Relaxed structures from a DFT study of Ni on Ga's site in Ga2O3 (R-3c)

They can include metastable forms and reference structures, such as a clean host or a free molecule. Learned potentials proposed many of the starting structures, and made any amorphous part.

A periodic cell (Ga75NiO114, atomic moments summing to 1 μB), relaxed in r2SCAN:
190
Lattice="7.4783 10.0743 4.4812 12.4638 -1.4392 -4.4812 -4.9855 11.5135 -4.4812" pbc="T T T"
O 5.696 10.224 -7.86
O 8.216 8.558 -7.812
O 8.438 11.47 -7.811
Ni 7.477 10.079 -6.907
Ga 4.988 11.497 -6.468
Ga 7.489 7.212 -6.441
Ga 9.959 11.493 -6.421
O 9.215 4.447 -5.602
O 6.505 5.771 -5.605
O 11.487 5.753 -5.598
O 4.235 7.075 -5.603
O 9.218 7.067 -5.597
O 1.732 8.763 -5.599
O 6.737 8.796 -5.63
O 11.719 8.76 -5.596
O 4.001 10.078 -5.602
O 1.732 11.382 -5.599
O 6.747 11.364 -5.639
O 11.711 11.381 -5.601
O 4.237 13.068 -5.607
O 9.221 13.078 -5.599
O 6.501 14.385 -5.601
O 11.484 14.389 -5.601
O 9.216 15.699 -5.6
O 9.031 10.079 -5.532
Ga 7.477 4.322 -4.778
Ga 12.463 4.305 -4.774
Ga -0.007 8.641 -4.774
Ga 9.991 8.625 -4.762
Ga 4.98 8.65 -4.782
Ga 2.497 12.95 -4.782
Ga 7.493 12.957 -4.78
Ga 12.468 12.95 -4.779
Ga 9.975 17.27 -4.777
Ga 12.457 1.411 -4.174
Ga 4.988 5.762 -4.191
Ga 9.973 5.752 -4.185
Ga -2.51 10.084 -4.171
Ga 2.489 10.075 -4.187
Ga 7.51 10.074 -4.172
Ga 12.469 10.075 -4.184
Ga 4.988 14.385 -4.192
Ga 9.976 14.394 -4.184
Ga 12.462 18.728 -4.176
O 8.434 0.005 -3.366
O 10.72 1.317 -3.365
O 8.231 3.009 -3.362
O 13.216 2.993 -3.357
O 5.964 4.322 -3.362
O 10.951 4.314 -3.359
O 3.253 5.629 -3.36
O 8.237 5.624 -3.359
O 13.22 5.62 -3.359
O 0.756 7.327 -3.359
O 5.755 7.337 -3.381
O 10.729 7.32 -3.355
O -1.517 8.64 -3.356
O 3.478 8.637 -3.361
O 13.444 8.63 -3.361
O 0.757 9.944 -3.359
O 5.755 9.947 -3.377
O -1.734 11.641 -3.355
O 3.251 11.641 -3.362
O 13.223 11.646 -3.362
O 8.239 11.651 -3.358
O 5.973 12.937 -3.38
O 0.982 12.951 -3.361
O 10.956 12.953 -3.36
O -1.75 14.252 -3.36
O 3.253 14.26 -3.364
O 8.237 14.264 -3.359
O 13.225 14.267 -3.362
O 5.739 15.954 -3.358
O 10.73 15.961 -3.359
O 15.718 15.984 -3.364
O 8.457 17.267 -3.359
O 13.445 17.276 -3.363
O 10.718 18.578 -3.36
O 8.462 8.625 -3.349
O 10.742 9.941 -3.34
Ga 4.985 2.88 -2.533
Ga 9.967 2.875 -2.536
Ga 14.954 2.872 -2.534
Ga -2.488 7.197 -2.53
Ga 2.495 7.195 -2.534
Ga 7.484 7.19 -2.529
Ga 12.465 7.191 -2.53
Ga 0.005 11.512 -2.531
Ga 4.988 11.507 -2.54
Ga 9.979 11.514 -2.531
Ga 14.958 11.514 -2.537
Ga 2.493 15.827 -2.534
Ga 7.477 15.831 -2.532
Ga 12.468 15.835 -2.537
Ga 9.964 20.149 -2.537
Ga 14.949 8.635 -1.95
Ga 4.983 -0.001 -1.944
Ga 2.49 4.312 -1.941
Ga 7.479 4.314 -1.949
Ga 12.463 4.314 -1.945
Ga 0.004 8.632 -1.944
Ga 4.99 8.631 -1.949
Ga 9.973 8.633 -1.935
Ga 17.45 12.95 -1.942
Ga 2.496 12.951 -1.95
Ga 7.48 12.953 -1.945
Ga 12.465 12.955 -1.948
Ga -0.003 17.269 -1.943
Ga 4.982 17.273 -1.939
Ga 9.97 17.271 -1.946
O 4.227 1.566 -1.118
O 1.511 2.866 -1.106
O 6.498 2.877 -1.12
O -0.757 4.182 -1.119
O 4.227 4.184 -1.117
O 9.215 4.183 -1.119
O 1.736 5.881 -1.118
O 6.721 5.884 -1.122
O 11.706 5.88 -1.115
O 16.694 5.885 -1.119
O 4.01 7.191 -1.124
O 8.993 7.192 -1.112
O 13.973 7.193 -1.119
O 1.741 8.501 -1.121
O 6.723 8.503 -1.12
O 11.707 8.499 -1.113
O 16.681 8.501 -1.138
O 4.234 10.2 -1.127
O 9.213 10.204 -1.118
O 14.193 10.205 -1.126
O 1.519 11.513 -1.12
O 6.499 11.512 -1.125
O 11.485 11.518 -1.116
O 16.467 11.509 -1.123
O 4.235 12.825 -1.127
O 9.217 12.825 -1.119
O 14.201 12.828 -1.121
O 1.741 14.521 -1.121
O 6.722 14.52 -1.121
O 11.71 14.525 -1.12
O 4.005 15.833 -1.116
O 8.991 15.831 -1.116
O 1.735 17.142 -1.119
O 6.719 17.142 -1.116
O 4.217 18.845 -1.106
O 6.491 20.152 -1.115
Ga 2.493 1.425 -0.289
Ga 4.985 5.752 -0.292
Ga 9.971 5.751 -0.288
Ga 2.497 10.07 -0.296
Ga 7.477 10.074 -0.291
Ga 12.462 10.073 -0.293
Ga 17.445 10.059 -0.297
Ga 4.985 14.393 -0.292
Ga 9.973 14.393 -0.291
Ga 2.472 18.722 -0.299
Ga 4.979 2.872 0.298
Ga 2.491 7.191 0.295
Ga 7.477 7.194 0.299
Ga 12.462 7.192 0.299
Ga 4.985 11.514 0.291
Ga 9.971 11.515 0.297
Ga 14.95 11.515 0.292
Ga 2.497 15.841 0.296
Ga 7.479 15.833 0.298
O 5.739 4.441 1.122
O 3.471 5.751 1.12
O 8.457 5.755 1.126
O 5.74 7.063 1.121
O 10.724 7.065 1.13
O 3.247 8.76 1.115
O 8.233 8.763 1.123
O 13.213 8.764 1.123
O 5.964 10.075 1.117
O 10.948 10.074 1.122
O 3.248 11.385 1.113
O 8.235 11.384 1.122
O 13.215 11.386 1.121
O 5.74 13.083 1.118
O 10.725 13.084 1.125
O 3.473 14.398 1.121
O 8.459 14.39 1.126
O 5.742 15.704 1.122
Ga 4.982 8.635 1.946
Ga 9.967 8.638 1.953
Ga 7.475 12.949 1.952
Ga 7.476 10.076 2.541
O 6.491 8.64 3.356
O 9.213 9.943 3.363
O 6.72 11.644 3.356

A periodic cell (Ga31NiO48, charge +3), relaxed in HSE06 with forces of up to 0.30 eV/Å left:
80
Lattice="-4.9855 -8.6352 0 -9.971 0 0 -4.9855 -2.8784 -8.9624" pbc="T T T"
Ga -12.295 -4.264 -8.754
Ga -14.933 -8.622 -8.673
Ga -7.439 -4.282 -8.653
Ga -10.003 -8.637 -8.647
O -13.961 -10.064 -7.863
O -16.712 -8.698 -7.917
O -9.206 -7.057 -7.859
O -9.178 -4.435 -7.851
O -11.636 -2.659 -7.95
O -11.74 -8.732 -7.845
O -14.213 -6.967 -7.849
O -11.471 -5.721 -7.849
O -6.393 -5.674 -7.811
O -9.127 -10.087 -7.712
O -6.663 -2.711 -7.738
O -13.822 -4.016 -7.288
Ga -12.464 -7.162 -7.034
Ga -7.483 -7.138 -7.03
Ga -9.954 -2.882 -7.033
Ni -5.106 -2.749 -6.785
Ga -17.379 -9.963 -6.608
Ga -12.536 -10.038 -6.44
Ga -9.976 -5.765 -6.438
Ga -14.992 -5.806 -6.331
O -13.415 -3.254 -6.149
O -15.761 -10.215 -5.641
O -10.761 -10.235 -5.574
O -13.264 -8.512 -5.601
O -8.225 -8.545 -5.629
O -15.967 -7.222 -5.592
O -10.96 -7.207 -5.613
O -13.247 -5.929 -5.584
O -8.234 -5.895 -5.62
O -10.754 -4.209 -5.62
O -5.74 -4.094 -5.592
O -8.494 -2.868 -5.6
Ga -14.988 -8.674 -4.755
Ga -9.936 -8.609 -4.797
Ga -7.565 -4.321 -4.768
Ga -12.396 -4.478 -4.696
Ga -12.489 -7.275 -4.192
Ga -7.463 -7.208 -4.178
Ga -10.004 -2.888 -4.205
Ga -5.123 -2.922 -3.946
O -11.471 -8.683 -3.39
O -9.197 -7.362 -3.375
O -6.727 -5.605 -3.398
O -9.027 -4.322 -3.356
O -4.022 -4.334 -3.402
O -11.755 -3.037 -3.423
O -4.209 -1.377 -3.434
O -9.262 -1.327 -3.353
O -6.512 -8.658 -3.346
O -14.216 -7.349 -3.341
O -11.736 -5.693 -3.341
O -6.833 -3.008 -3.307
Ga -9.969 -5.787 -2.569
Ga -7.539 -1.401 -2.55
Ga -5.018 -5.792 -2.53
Ga -2.492 -1.466 -2.548
Ga -9.933 -8.643 -1.955
Ga -14.981 -8.63 -1.929
Ga -12.496 -4.344 -1.931
Ga -7.493 -4.29 -1.905
O -10.682 -7.07 -1.171
O -10.76 -4.493 -1.154
O -5.916 -1.46 -1.168
O -13.22 -8.765 -1.101
O -8.196 -8.768 -1.106
O -5.759 -7.065 -1.108
O -13.472 -5.779 -1.107
O -8.472 -5.72 -1.12
O -5.736 -4.437 -1.14
O -3.211 -2.757 -1.134
O -10.911 -1.44 -1.056
O -8.263 -2.693 -1.03
Ga -12.405 -7.182 -0.434
Ga -10.029 -2.979 -0.4
Ga -7.487 -7.149 -0.325
Ga -4.933 -2.894 -0.295

A periodic cell (Ga31NiO48, net moment 1 μB), relaxed in HSE06:
80
Lattice="-4.9855 -8.6352 0 -9.971 0 0 -4.9855 -2.8784 -8.9624" pbc="T T T"
Ga -9.972 -8.662 -8.652
Ga -14.963 -8.63 -8.673
Ga -12.48 -4.31 -8.655
Ga -7.479 -4.3 -8.655
O -14.002 -10.064 -7.85
O -11.71 -8.754 -7.852
O -14.199 -7.046 -7.853
O -6.499 -5.754 -7.851
O -6.769 -2.728 -7.864
O -9.017 -10.126 -7.809
O -16.704 -8.77 -7.846
O -9.219 -7.076 -7.841
O -11.49 -5.752 -7.843
O -14.218 -4.388 -7.814
O -9.222 -4.449 -7.843
O -11.709 -2.751 -7.84
Ga -12.462 -7.197 -7.021
Ga -7.476 -7.198 -7.024
Ga -9.972 -2.876 -7.018
Ni -4.983 -2.878 -6.904
Ga -12.459 -10.09 -6.47
Ga -17.459 -10.095 -6.42
Ga -9.966 -5.758 -6.431
Ga -14.945 -5.749 -6.448
O -10.697 -10.232 -5.652
O -15.711 -10.207 -5.6
O -13.211 -8.52 -5.614
O -8.227 -8.507 -5.607
O -15.925 -7.188 -5.612
O -10.943 -7.203 -5.606
O -13.215 -5.891 -5.604
O -8.222 -5.88 -5.609
O -10.716 -4.196 -5.597
O -5.72 -4.155 -5.642
O -8.455 -2.875 -5.604
O -13.401 -2.879 -5.532
Ga -14.949 -8.636 -4.786
Ga -9.954 -8.635 -4.786
Ga -12.442 -4.334 -4.765
Ga -7.48 -4.305 -4.781
Ga -12.46 -7.206 -4.193
Ga -7.467 -7.192 -4.192
Ga -9.97 -2.874 -4.183
Ga -4.952 -2.884 -4.167
O -11.474 -8.652 -3.389
O -6.492 -8.634 -3.368
O -14.191 -7.326 -3.364
O -9.206 -7.321 -3.373
O -11.706 -5.636 -3.358
O -6.709 -5.615 -3.385
O -8.983 -4.313 -3.358
O -6.707 -3.005 -3.374
O -9.208 -1.31 -3.361
O -4.225 -1.304 -3.366
O -4.001 -4.334 -3.349
O -11.692 -3.013 -3.339
Ga -9.964 -5.76 -2.542
Ga -4.986 -5.766 -2.528
Ga -7.473 -1.442 -2.536
Ga -2.486 -1.44 -2.533
Ga -9.971 -8.639 -1.951
Ga -14.952 -8.636 -1.945
Ga -12.467 -4.325 -1.932
Ga -7.476 -4.316 -1.942
O -13.213 -8.766 -1.126
O -8.242 -8.77 -1.139
O -10.733 -7.074 -1.132
O -5.744 -7.067 -1.132
O -13.446 -5.771 -1.101
O -8.456 -5.76 -1.128
O -10.726 -4.455 -1.118
O -5.745 -4.451 -1.122
O -3.253 -2.756 -1.118
O -8.243 -2.745 -1.114
O -10.952 -1.435 -1.123
O -5.97 -1.441 -1.125
Ga -12.458 -7.209 -0.292
Ga -7.482 -7.211 -0.301
Ga -9.985 -2.871 -0.304
Ga -4.99 -2.882 -0.299

A periodic cell (Ga31NiO48, charge -1, net moment 2 μB), relaxed in HSE06:
80
Lattice="-4.9855 -8.6352 0 -9.971 0 0 -4.9855 -2.8784 -8.9624" pbc="T T T"
Ga -14.954 -8.636 -8.668
Ga -9.958 -8.645 -8.655
Ga -12.474 -4.323 -8.655
Ga -7.473 -4.305 -8.655
O -8.936 -10.03 -7.873
O -14.184 -4.515 -7.873
O -6.786 -2.726 -7.874
O -13.995 -10.067 -7.842
O -11.698 -8.754 -7.844
O -16.672 -8.749 -7.843
O -14.196 -7.089 -7.842
O -9.208 -7.06 -7.841
O -11.479 -5.765 -7.842
O -6.506 -5.757 -7.846
O -9.218 -4.445 -7.842
O -11.701 -2.759 -7.844
Ga -12.468 -7.203 -7.017
Ga -7.467 -7.199 -7.017
Ga -9.971 -2.871 -7.017
Ni -4.983 -2.88 -6.992
Ga -17.481 -10.09 -6.443
Ga -12.432 -10.098 -6.443
Ga -9.969 -5.758 -6.432
Ga -14.949 -5.722 -6.443
O -15.722 -10.206 -5.604
O -10.74 -10.174 -5.565
O -13.214 -8.52 -5.604
O -8.231 -8.505 -5.599
O -15.928 -7.188 -5.603
O -10.949 -7.192 -5.598
O -13.214 -5.893 -5.599
O -8.236 -5.891 -5.6
O -10.723 -4.195 -5.599
O -5.76 -4.221 -5.565
O -13.407 -2.883 -5.564
O -8.461 -2.88 -5.599
Ga -14.954 -8.637 -4.793
Ga -9.97 -8.632 -4.774
Ga -12.457 -4.321 -4.774
Ga -7.479 -4.323 -4.774
Ga -12.464 -7.199 -4.188
Ga -7.473 -7.199 -4.189
Ga -9.968 -2.876 -4.188
Ga -4.983 -2.88 -4.238
O -6.495 -8.637 -3.366
O -14.197 -7.324 -3.365
O -9.213 -7.32 -3.365
O -11.701 -5.627 -3.365
O -8.991 -4.323 -3.366
O -4.002 -4.315 -3.36
O -6.715 -3.01 -3.36
O -9.213 -1.309 -3.365
O -4.231 -1.311 -3.36
O -11.488 -8.627 -3.346
O -6.725 -5.638 -3.345
O -11.692 -3.005 -3.345
Ga -9.969 -5.758 -2.532
Ga -4.977 -5.753 -2.536
Ga -7.475 -1.449 -2.536
Ga -2.498 -1.437 -2.535
Ga -14.954 -8.637 -1.941
Ga -9.979 -8.639 -1.947
Ga -12.459 -4.31 -1.947
Ga -7.469 -4.327 -1.947
O -13.217 -8.773 -1.127
O -8.246 -8.765 -1.142
O -10.736 -7.069 -1.123
O -5.736 -7.067 -1.127
O -8.453 -5.768 -1.123
O -13.434 -5.747 -1.14
O -5.735 -4.45 -1.118
O -10.718 -4.442 -1.123
O -8.228 -2.766 -1.142
O -3.25 -2.75 -1.118
O -10.954 -1.438 -1.126
O -5.966 -1.444 -1.117
Ga -12.475 -7.193 -0.288
Ga -7.474 -7.212 -0.288
Ga -9.957 -2.871 -0.288
Ga -4.984 -2.88 -0.297

A periodic cell (Ga31NiO48, charge -3), relaxed in HSE06 with forces of up to 0.14 eV/Å left:
80
Lattice="-4.9855 -8.6352 0 -9.971 0 0 -4.9855 -2.8784 -8.9624" pbc="T T T"
Ga -14.954 -8.689 -8.662
Ga -9.997 -8.6 -8.681
Ga -7.46 -4.32 -8.622
Ga -12.545 -4.202 -8.553
O -13.96 -10.066 -7.85
O -8.896 -9.91 -7.926
O -16.67 -8.729 -7.867
Ni -14.43 -3.042 -7.905
O -6.795 -2.721 -7.911
O -11.697 -8.739 -7.841
O -14.211 -7.205 -7.848
O -9.256 -7.041 -7.835
O -6.611 -5.818 -7.83
O -11.524 -5.721 -7.828
O -14.335 -4.828 -7.822
O -9.225 -4.439 -7.824
O -11.563 -2.647 -7.831
Ga -12.517 -7.197 -7.02
Ga -7.522 -7.24 -7.015
Ga -9.903 -2.839 -6.986
Ga -17.5 -10.151 -6.451
Ga -12.311 -10.142 -6.464
Ga -15.052 -5.71 -6.36
Ga -9.991 -5.746 -6.429
O -15.716 -10.191 -5.57
O -13.195 -8.546 -5.595
O -8.232 -8.52 -5.615
O -15.953 -7.211 -5.581
O -10.955 -7.178 -5.606
O -13.238 -5.911 -5.595
O -8.27 -5.9 -5.572
O -10.718 -4.19 -5.576
O -8.448 -2.872 -5.602
O -10.73 -10.132 -5.513
O -5.823 -4.272 -5.457
O -13.331 -2.878 -5.47
Ga -14.935 -8.64 -4.76
Ga -9.973 -8.619 -4.771
Ga -12.46 -4.347 -4.765
Ga -7.516 -4.325 -4.739
Ga -4.988 -2.876 -4.397
Ga -12.475 -7.212 -4.204
Ga -7.467 -7.205 -4.18
Ga -9.991 -2.855 -4.177
O -11.461 -8.606 -3.362
O -14.222 -7.297 -3.416
O -9.208 -7.307 -3.377
O -11.703 -5.636 -3.382
O -9.012 -4.309 -3.365
O -4.012 -4.304 -3.364
O -9.219 -1.311 -3.358
O -4.235 -1.308 -3.354
O -6.502 -8.634 -3.346
O -6.752 -5.649 -3.306
O -11.682 -3.004 -3.299
O -6.721 -2.996 -3.341
Ga -4.98 -5.743 -2.572
Ga -9.975 -5.757 -2.537
Ga -7.467 -1.436 -2.538
Ga -2.518 -1.427 -2.535
Ga -9.985 -8.651 -1.964
Ga -12.491 -4.271 -1.959
Ga -7.474 -4.297 -1.935
Ga -14.954 -8.645 -1.845
O -13.138 -8.634 -1.343
O -8.263 -8.758 -1.158
O -13.445 -5.709 -1.178
O -10.716 -7.053 -1.145
O -5.752 -7.037 -1.15
O -8.45 -5.765 -1.14
O -10.747 -4.462 -1.148
O -5.75 -4.419 -1.101
O -8.252 -2.746 -1.147
O -3.287 -2.735 -1.105
O -10.98 -1.475 -1.131
O -5.988 -1.407 -1.096
Ga -7.486 -7.227 -0.284
Ga -12.465 -7.137 -0.317
Ga -9.972 -2.959 -0.297
Ga -5.027 -2.832 -0.281

A periodic cell (Ga31NiO48, charge -3), relaxed in HSE06 with forces of up to 0.16 eV/Å left:
80
Lattice="-4.9855 -8.6352 0 -9.971 0 0 -4.9855 -2.8784 -8.9624" pbc="T T T"
Ga -14.955 -8.661 -8.661
Ga -9.986 -8.595 -8.676
Ga -12.474 -4.333 -8.666
Ga -7.476 -4.316 -8.661
O -14.01 -10.082 -7.853
O -8.884 -9.868 -7.874
O -14.198 -7.139 -7.858
O -14.16 -4.66 -7.873
O -6.845 -2.718 -7.903
O -11.701 -8.752 -7.847
O -16.648 -8.732 -7.827
O -9.206 -7.034 -7.838
O -11.485 -5.779 -7.84
O -6.52 -5.762 -7.842
O -9.23 -4.435 -7.85
O -11.726 -2.755 -7.841
Ni -4.895 -2.867 -7.651
Ga -12.498 -7.215 -7.017
Ga -7.463 -7.203 -7.013
Ga -9.98 -2.862 -7.015
Ga -17.515 -10.097 -6.423
Ga -12.365 -10.137 -6.443
Ga -9.977 -5.764 -6.432
Ga -14.97 -5.665 -6.412
O -15.728 -10.201 -5.602
O -13.207 -8.534 -5.613
O -8.225 -8.492 -5.582
O -15.921 -7.178 -5.594
O -10.949 -7.186 -5.587
O -13.219 -5.902 -5.595
O -8.248 -5.894 -5.593
O -10.719 -4.196 -5.607
O -8.463 -2.878 -5.599
O -10.773 -10.12 -5.489
O -5.803 -4.268 -5.491
O -13.364 -2.881 -5.535
Ga -14.942 -8.632 -4.808
Ga -9.97 -8.621 -4.759
Ga -12.456 -4.318 -4.777
Ga -7.5 -4.326 -4.759
Ga -4.991 -2.877 -4.398
Ga -12.466 -7.195 -4.192
Ga -7.47 -7.204 -4.183
Ga -9.969 -2.862 -4.191
O -6.494 -8.641 -3.361
O -14.198 -7.329 -3.368
O -9.218 -7.313 -3.362
O -11.695 -5.626 -3.375
O -9 -4.321 -3.375
O -4.004 -4.304 -3.376
O -6.713 -3.017 -3.351
O -9.215 -1.303 -3.361
O -4.245 -1.311 -3.363
O -11.508 -8.603 -3.309
O -6.737 -5.658 -3.313
O -11.677 -3.001 -3.334
Ga -4.965 -5.745 -2.565
Ga -7.47 -1.46 -2.555
Ga -2.52 -1.438 -2.554
Ga -9.969 -5.751 -2.531
Ga -9.991 -8.642 -1.954
Ga -12.465 -4.299 -1.97
Ga -7.455 -4.324 -1.954
Ga -14.962 -8.643 -1.914
O -8.256 -8.766 -1.164
O -13.428 -5.731 -1.173
O -8.228 -2.774 -1.159
O -13.215 -8.77 -1.115
O -10.744 -7.071 -1.116
O -5.742 -7.053 -1.137
O -8.453 -5.768 -1.133
O -10.728 -4.452 -1.136
O -5.728 -4.438 -1.11
O -3.254 -2.748 -1.122
O -10.956 -1.458 -1.121
O -5.972 -1.443 -1.108
Ga -12.485 -7.166 -0.29
Ga -7.486 -7.218 -0.3
Ga -9.956 -2.913 -0.284
Ga -4.978 -2.863 -0.296

A periodic cell (Ga31NiO48, charge -2, net moment 1 μB), relaxed in HSE06 with forces of up to 0.10 eV/Å left:
80
Lattice="-4.9855 -8.6352 0 -9.971 0 0 -4.9855 -2.8784 -8.9624" pbc="T T T"
Ga -14.95 -8.63 -8.66
Ga -9.961 -8.623 -8.67
Ga -12.46 -4.325 -8.666
Ga -7.499 -4.337 -8.67
O -8.843 -9.921 -7.883
O -14.152 -4.585 -7.899
O -6.935 -2.748 -7.874
O -14.018 -10.054 -7.839
O -11.692 -8.762 -7.843
O -16.641 -8.732 -7.838
O -14.19 -7.103 -7.845
O -9.2 -7.051 -7.844
O -11.478 -5.78 -7.847
O -6.511 -5.761 -7.848
O -9.244 -4.447 -7.845
O -11.699 -2.759 -7.847
Ni -5.004 -2.835 -7.663
Ga -12.48 -7.211 -7.013
Ga -7.454 -7.207 -7.009
Ga -9.974 -2.858 -7.01
Ga -17.517 -10.12 -6.422
Ga -12.396 -10.124 -6.425
Ga -9.973 -5.759 -6.437
Ga -14.954 -5.654 -6.438
O -15.727 -10.2 -5.598
O -13.214 -8.527 -5.601
O -8.223 -8.496 -5.589
O -15.92 -7.174 -5.599
O -10.95 -7.187 -5.598
O -13.214 -5.899 -5.597
O -8.247 -5.894 -5.599
O -10.717 -4.201 -5.598
O -8.477 -2.879 -5.586
O -10.766 -10.124 -5.522
O -5.795 -4.272 -5.497
O -13.343 -2.88 -5.495
Ga -14.957 -8.63 -4.79
Ga -9.971 -8.626 -4.769
Ga -12.451 -4.324 -4.767
Ga -7.49 -4.329 -4.764
Ga -4.985 -2.881 -4.405
Ga -12.472 -7.197 -4.192
Ga -7.469 -7.202 -4.192
Ga -9.97 -2.87 -4.189
O -6.495 -8.636 -3.36
O -14.201 -7.324 -3.363
O -9.215 -7.313 -3.369
O -11.696 -5.631 -3.369
O -8.999 -4.326 -3.368
O -3.999 -4.31 -3.363
O -6.713 -3.013 -3.362
O -9.215 -1.304 -3.362
O -4.242 -1.311 -3.365
O -11.502 -8.608 -3.324
O -6.741 -5.658 -3.315
O -11.67 -3.006 -3.315
Ga -4.972 -5.743 -2.559
Ga -7.471 -1.459 -2.557
Ga -2.515 -1.438 -2.559
Ga -9.97 -5.757 -2.528
Ga -9.988 -8.649 -1.966
Ga -12.463 -4.302 -1.963
Ga -7.461 -4.326 -1.96
Ga -14.956 -8.637 -1.904
O -8.261 -8.768 -1.165
O -13.429 -5.738 -1.165
O -8.225 -2.774 -1.165
O -13.203 -8.765 -1.128
O -10.726 -7.069 -1.129
O -5.75 -7.058 -1.126
O -8.455 -5.764 -1.123
O -10.72 -4.443 -1.129
O -5.732 -4.45 -1.114
O -3.26 -2.75 -1.117
O -10.965 -1.451 -1.131
O -5.971 -1.448 -1.111
Ga -12.454 -7.168 -0.291
Ga -7.5 -7.22 -0.284
Ga -9.948 -2.884 -0.289
Ga -4.99 -2.881 -0.299

A periodic cell (Ga31NiO48, charge +2, net moment 3 μB), relaxed in HSE06 with forces of up to 0.14 eV/Å left:
80
Lattice="-4.9855 -8.6352 0 -9.971 0 0 -4.9855 -2.8784 -8.9624" pbc="T T T"
Ga -14.926 -8.662 -8.659
Ga -10.044 -8.576 -8.743
Ga -12.362 -4.3 -8.726
Ga -7.432 -4.319 -8.624
O -16.718 -8.812 -7.864
O -14.216 -7.055 -7.86
O -9.227 -7.09 -7.857
O -11.473 -5.751 -7.86
O -13.953 -10.092 -7.836
O -11.716 -8.754 -7.842
O -6.461 -5.79 -7.844
O -9.192 -4.457 -7.838
O -14.113 -4.347 -7.789
O -11.708 -2.719 -7.843
O -9.232 -10.146 -7.719
O -6.674 -2.766 -7.748
Ga -12.466 -7.182 -7.031
Ga -7.506 -7.23 -7.04
Ga -9.942 -2.897 -7.007
Ni -5.034 -2.879 -6.816
Ga -17.37 -10.108 -6.389
Ga -12.465 -10.068 -6.402
Ga -15.031 -5.844 -6.409
Ga -9.975 -5.757 -6.423
O -8.263 -8.569 -5.665
O -13.268 -5.843 -5.676
O -15.681 -10.218 -5.581
O -13.23 -8.487 -5.602
O -15.968 -7.259 -5.596
O -10.97 -7.183 -5.603
O -8.228 -5.911 -5.62
O -10.744 -4.189 -5.609
O -5.728 -4.182 -5.64
O -13.495 -2.865 -5.623
O -8.462 -2.884 -5.584
O -10.782 -10.187 -5.491
Ga -9.976 -8.615 -4.774
Ga -12.473 -4.336 -4.781
Ga -7.502 -4.326 -4.78
Ga -14.94 -8.653 -4.746
Ga -12.458 -7.215 -4.189
Ga -7.464 -7.207 -4.184
Ga -9.971 -2.886 -4.172
Ga -4.993 -2.854 -4.104
O -14.19 -7.325 -3.361
O -9.196 -7.339 -3.385
O -11.726 -5.64 -3.373
O -6.712 -5.624 -3.397
O -8.99 -4.323 -3.356
O -4.007 -4.324 -3.368
O -11.712 -3.008 -3.367
O -6.732 -3.028 -3.353
O -11.483 -8.629 -3.331
O -6.489 -8.649 -3.339
O -9.207 -1.309 -3.332
O -4.203 -1.306 -3.335
Ga -9.962 -5.774 -2.568
Ga -4.993 -5.77 -2.57
Ga -7.467 -1.446 -2.567
Ga -2.473 -1.451 -2.516
Ga -9.914 -8.658 -1.952
Ga -12.484 -4.338 -1.958
Ga -14.944 -8.636 -1.922
Ga -7.478 -4.318 -1.945
O -5.724 -4.432 -1.152
O -8.184 -8.784 -1.088
O -10.647 -7.088 -1.141
O -5.743 -7.065 -1.114
O -13.446 -5.79 -1.085
O -8.443 -5.754 -1.123
O -10.749 -4.517 -1.145
O -3.209 -2.763 -1.11
O -8.235 -2.733 -1.1
O -5.944 -1.442 -1.135
O -13.227 -8.719 -1.039
O -10.877 -1.452 -1.037
Ga -12.341 -7.174 -0.38
Ga -9.988 -2.997 -0.376
Ga -7.472 -7.194 -0.289
Ga -4.942 -2.874 -0.299

A periodic cell (Ga31NiO48, charge +2, net moment 1 μB), relaxed in HSE06 with forces of up to 0.20 eV/Å left:
80
Lattice="-4.9855 -8.6352 0 -9.971 0 0 -4.9855 -2.8784 -8.9624" pbc="T T T"
Ga -14.925 -8.628 -8.669
Ga -10.044 -8.569 -8.745
Ga -12.481 -4.287 -8.635
Ga -7.444 -4.333 -8.648
O -13.95 -10.094 -7.854
O -16.71 -8.805 -7.87
O -9.232 -7.087 -7.856
O -14.188 -7.041 -7.859
O -11.716 -8.771 -7.847
O -6.488 -5.788 -7.842
O -11.491 -5.744 -7.835
O -9.194 -4.457 -7.839
O -11.721 -2.71 -7.828
O -9.222 -10.198 -7.728
O -14.24 -4.366 -7.748
O -6.638 -2.805 -7.74
Ga -12.452 -7.193 -7.011
Ga -7.496 -7.22 -7.043
Ga -9.947 -2.905 -7.02
Ni -5.025 -2.933 -6.792
Ga -17.351 -10.11 -6.4
Ga -12.482 -10.081 -6.438
Ga -14.961 -5.798 -6.445
Ga -9.972 -5.766 -6.421
O -8.256 -8.582 -5.687
O -10.71 -10.273 -5.616
O -15.669 -10.215 -5.587
O -13.21 -8.526 -5.599
O -15.941 -7.226 -5.609
O -10.94 -7.218 -5.601
O -13.226 -5.911 -5.603
O -8.226 -5.908 -5.612
O -10.739 -4.196 -5.608
O -5.706 -4.174 -5.613
O -13.496 -2.89 -5.633
O -8.455 -2.887 -5.596
Ga -14.934 -8.637 -4.75
Ga -9.938 -8.627 -4.779
Ga -12.458 -4.373 -4.774
Ga -7.512 -4.323 -4.774
Ga -12.451 -7.224 -4.187
Ga -7.446 -7.189 -4.192
Ga -9.974 -2.877 -4.173
Ga -4.976 -2.883 -4.063
O -11.466 -8.665 -3.375
O -6.494 -8.636 -3.362
O -14.186 -7.333 -3.35
O -9.18 -7.341 -3.388
O -6.705 -5.606 -3.399
O -8.987 -4.312 -3.358
O -3.994 -4.339 -3.362
O -11.722 -3.014 -3.387
O -6.726 -3.004 -3.35
O -4.205 -1.312 -3.353
O -11.711 -5.651 -3.35
O -9.208 -1.306 -3.324
Ga -9.954 -5.767 -2.566
Ga -4.989 -5.774 -2.57
Ga -7.475 -1.436 -2.526
Ga -2.462 -1.449 -2.524
Ga -9.926 -8.662 -1.953
Ga -14.955 -8.633 -1.922
Ga -12.469 -4.326 -1.939
Ga -7.487 -4.292 -1.935
O -10.649 -7.076 -1.153
O -8.2 -8.773 -1.089
O -5.749 -7.059 -1.111
O -13.451 -5.784 -1.079
O -8.444 -5.739 -1.129
O -10.732 -4.474 -1.131
O -5.738 -4.422 -1.149
O -3.249 -2.756 -1.127
O -8.25 -2.711 -1.087
O -10.944 -1.444 -1.107
O -5.976 -1.411 -1.107
O -13.244 -8.705 -1.032
Ga -12.338 -7.168 -0.392
Ga -7.485 -7.181 -0.318
Ga -9.998 -2.906 -0.329
Ga -4.983 -2.846 -0.29
